First-principles data

- orthorhombic ZrGe$_2$WO$_8$ (Cmm2): DFT (PBEsol) D(E) averaged from about 0.4 eV below to about 0.4 eV above E$_F$ 0.236 states/eV per atom
- trigonal Al$_2$BN$_3$ (P3m1), at 6 GPa: vdW-DF-cx harmonic mean of the directional hole effective masses 0.830 m0
- trigonal Sc$_3$TeSe$_2$ (P-3m1): PBE+D3(BJ) ΔH$_f$ -1.35 eV per atom
- tetragonal SnGa$_2$Ti$_2$Ge (P4mm), -0.5% uniaxial strain along [110]: DFT (PBEsol) lattice parameter a 4.025 Å, lattice parameter c 6.492 Å, crystal density 6.734 g/cm3, average nearest-neighbor distance ⟨d$_{NN}$⟩ 2.648 Å, shortest Ti nearest-neighbour distance 2.728 Å, longest Ti bond length in the first coordination shell 2.871 Å
- tetragonal ZnAu$_2$SiS$_4$ (I-42m): PET-MAD-S 1.6 (machine-learned potential) ΔH$_f$ -0.41 eV per atom
- orthorhombic CrAgNaO$_3$ (Fddd): PBE+U ΔH$_f$ -1.54 eV per atom
- tetragonal CO$_2$ (carbon dioxide) (P4$_3$2$_1$2): PBE0 calculated minimum direct band gap 9.797 eV
- HfZrO4 (R-3m): DFT (PBEsol) mean atomic volume 10.7 Å³ per atom
- orthorhombic Cd$_3$Pt$_3$Ge$_2$ (Pmm2): DFT (PBE) ΔH$_f$ -0.10 eV per atom
- CsCl-type CdTm (Pm-3m): DFT (PBEsol) D(E) averaged from about 0.2 eV below to about 0.2 eV above E$_F$ 4.231 states/eV per atom, Fermi velocity averaged over the Fermi surface 0.901 10⁵ m/s, spin polarisation near the Fermi level -85.17 %, largest local spin magnetic moment μ$_{spin}$ 1.281 μ_B
- SnPbO$_2$, two-dimensional crystal, +1% uniaxial strain in its plane, at right angles to a shortest lattice vector: DFT (PBE) (remark: doubtful) harmonic mean of the directional hole effective masses 3.972 m0
- orthorhombic W$_6$Nb (Fmmm): PET-MAD-S 1.6 (machine-learned potential) mean atomic volume 16.2 Å³ per atom
- tetragonal VO (vanadium monoxide) (I4/mmm), at 4 GPa: PBE+U net magnetic moment μ 0.00 μ_B/atom
- hexagonal Hf$_3$Si$_3$N$_8$ (P-6), on the lattice of Ge3Si3N8: DFT (PBEsol) calculated minimum direct band gap 1.266 eV
- WVSe$_4$, two-dimensional crystal, +4% biaxial strain in its plane: vdW-DF-cx calculated band gap E$_g$ 0.00 eV
- SrZrAl8 (C2/m): DFT (r2SCAN) average Sr-site bond length (20 nearest neighbors) 3.657 Å
- NbTiSi2 (Cmmm): DFT (PBE) D(E) averaged from about 0.2 eV below to about 0.2 eV above E$_F$ 0.566 states/eV per atom
- FePt (R-3m): DFT-LDA D(E) averaged from about 0.2 eV below to about 0.2 eV above E$_F$ 0.817 states/eV per atom, Fermi velocity averaged over the Fermi surface 4.285 10⁵ m/s, spin polarisation near the Fermi level -38.41 %, largest local spin magnetic moment μ$_{spin}$ 2.778 μ_B [expt.: FePt (P4/mmm): ordered moment = 2.8 μB (for Fe)]
- GaAs (gallium arsenide): HSE06@PBE calculated minimum direct band gap 0.773 eV [expt.: band gap = 1.43 eV (zincblende)]
- orthorhombic Cu$_3$BaO$_4$ (Cmmm): DFT (PBE) mean atomic volume 15.5 Å³ per atom [expt.: volume = 14.80 Å³/atom (diffraction)]
- tetragonal Hg$_2$SeTe (P-4m2), -4.5% uniaxial strain along [001], other dimensions held: Stillinger-Weber (force field) elastic strain energy 12.77 meV per atom, stress along the uniaxial loading direction (positive for tension) -3.001 GPa
- trigonal Ni$_2$PtPdCo$_2$ (P3m1), +1.6% uniaxial strain along [0001]: EAM (force field) mean atomic volume 12.5 Å³ per atom
- cubic SiC$_7$ (P-43m), -1% biaxial strain in the (001) plane: HSE06@PBE calculated minimum direct band gap 3.864 eV
- orthorhombic Hf$_3$ZrO$_8$ (Pmm2): DFT (PBE) calculated minimum direct band gap 4.605 eV